TiNbCSi [Pmm2, No. 25] was studied in r2SCAN+SOC, where its calculated band gap equals 0.00 eV.
Within WC, Sc₂ZnAl [P4/mmm, No. 123] (+3% (110) biaxial strain, out-of-plane dimension fixed) is found to have a calculated band gap of 0.00 eV.
Within r2SCAN, InGaAl₂N₄ [P4̄2m, No. 111] (+2.4% (110) biaxial strain, out-of-plane dimension fixed) is found to have a calculated band gap of 1.99 eV.
Within HSE06, InScAl₂Sb₄ [I4̄, No. 82] (in the InGaAl₂Sb₄ lattice) is found to have a calculated band gap of 1.47 eV.
Within HSE12, NaPdPS₄ [I4/mcm, No. 140] is found to have a calculated band gap of 2.72 eV.
Sr₃CaAu₄As₄ [C2/m, No. 12] was studied in HSE06, where its calculated band gap equals 0.00 eV.
In experiments on GaP (F-43m), the band gap is 2.24 eV (300 K). zinc-blende GaP [F-43m] was studied in DSH, where its calculated band gap equals 2.29 eV.
ZnAlSbTe [R3m, No. 160] (+2% axial strain along [11̄00] at fixed cross-section) was studied in HSE06, where its calculated band gap equals 1.89 eV.
Al₄Pb [I4/m, No. 87] was studied in mBEEF, where its calculated band gap equals 0.00 eV.
Within HSE06, CuBiZrS4 [Imma] (at 2 GPa) is found to have a calculated band gap of 0.87 eV.
Within QSGW, CaZrH₆ [Fm3̄m, No. 225] is found to have a calculated band gap of 6.16 eV.
In the lab, unstrained CrSi2 (P6222) shows a band gap of 0.35 eV. C40 CrSi₂ (+4.5% axial strain along [112̄0] at fixed cross-section) was studied in HSE06, where its calculated band gap equals 1.31 eV.